DFT results

Calculations on TiCo2NiSi2(100) surface (Pmn2_1, #31) (film 7.2 angstroms in thickness) with DFT (LDA) yield a computed band gap of 0.00 eV.
Calculations on K2MgH4(001) surface (I4/mmm, #139) (film 6.7 angstroms in thickness) with DFT-HSE06 yield a computed band gap of 3.53 eV.
With DFT-HSE06, we obtain for Sc6Sn2N(111) surface (Fm-3m, #225) (film 15.4 angstroms in thickness) a computed band gap of 0.00 eV.
With rSCAN, we obtain for CaBiS2Br (C2/m, #12) a computed band gap of 2.25 eV.
With DFT-r2SCAN, we obtain for CaMg3Cu3(0001) surface (P6_3/m, #176) (film 10.6 angstroms in thickness) a computed band gap of 0.00 eV.
With HSEsol, we obtain for W2Cr4GeSi (P4/mmm) a computed band gap of 0.00 eV.
With DFT-HSE06, we obtain for BaBi2 (I4_1/amd, #141) a computed band gap of 0.00 eV.
Calculations on Cd2SeTe (Cm) with HISS yield a computed band gap of 1.66 eV.
Calculations on ordered Cs0.75Na0.25Te (Immm, #71) with DFT-HSE06 yield a computed band gap of 0.98 eV.
With DFT-PBEsol, we obtain for NiAg7Al8 (Pm-3m, #221) a computed band gap of 0.00 eV.
With DFT-r2SCAN, we obtain for AgHg2BSe4 (I-4, #82) (remark: doubtful: the gap is so narrow that the bands may be crossed or inverted) a computed band gap of 0.10 eV.
Calculations on Au3InSb (P3m1, #156) with DFT-r2SCAN yield a computed band gap of 0.00 eV.
Calculations on a 2D slab of Li2PdBr6 (P-31m, #162) (1L) with HSEsol yield a computed band gap of 2.28 eV.
With DFT-r2SCAN, we obtain for the (100) surface of BaMn2Ge2 (I4/mmm) (6.0 Å film) a computed band gap of 0.00 eV.
With BLYP, we obtain for calcium selenide (P6_3/mmc, #194) a computed band gap of 2.85 eV. Measurements on CaSe (NaCl structure, Fm-3m) find a band gap of 3.85 eV (2 K, indirect, X-Gamma).
With HISS+SOC, we obtain for HfTi2SiO8 (Cmm2, #35) a computed band gap of 4.19 eV.
Calculations on lanthanum lutetium oxide (P3m1, #156) with DFT-HSE06 yield a computed band gap of 5.66 eV. Experimentally, LaLuO3 (perovskite, Pnma) has an optical gap of 5.6 eV.
With HSE06+D3, we obtain for a sheet of Ga2SeS (Cm) (1 layer) a computed band gap of 3.15 eV.
Calculations on K2NaBi(10-10) surface (P6_3/mmc, #194) (film 14.8 angstroms in thickness) with HISS yield a computed band gap of 0.00 eV.
Calculations on scheelite yttrium niobate(001) surface (film 10.9 angstroms in thickness) with HSE12 yield a computed band gap of 5.85 eV. When bulk YNbO4 (monoclinic fergusonite, C2/c) is measured, the band gap is 4.55 eV (powder, UV-vis diffuse reflectance).
With DFT-HSE06, we obtain for a (001) film of SrGe (about 10 Å thick, with Ba for the outermost Sr) a computed band gap of 0.00 eV.
With DFT-HSE06, we obtain for the (110) surface of Ag2CdGeSe2Te2 (Fmm2) (9.2 Å film) a computed band gap of 1.44 eV.
With DFT-HSE06, we obtain for the (100) surface of GaAl2BN4 (I-4) (6.3 Å film) (remark: doubtful: a missing or small moment may come from starting with too little spin, or none) a computed band gap of 0.24 eV.
With HSE12s, we obtain for Li2NbVSe4(11-20) surface (P-6m2, #187) (film 8.6 angstroms in thickness) (remark: doubtful) a computed band gap of 0.21 eV.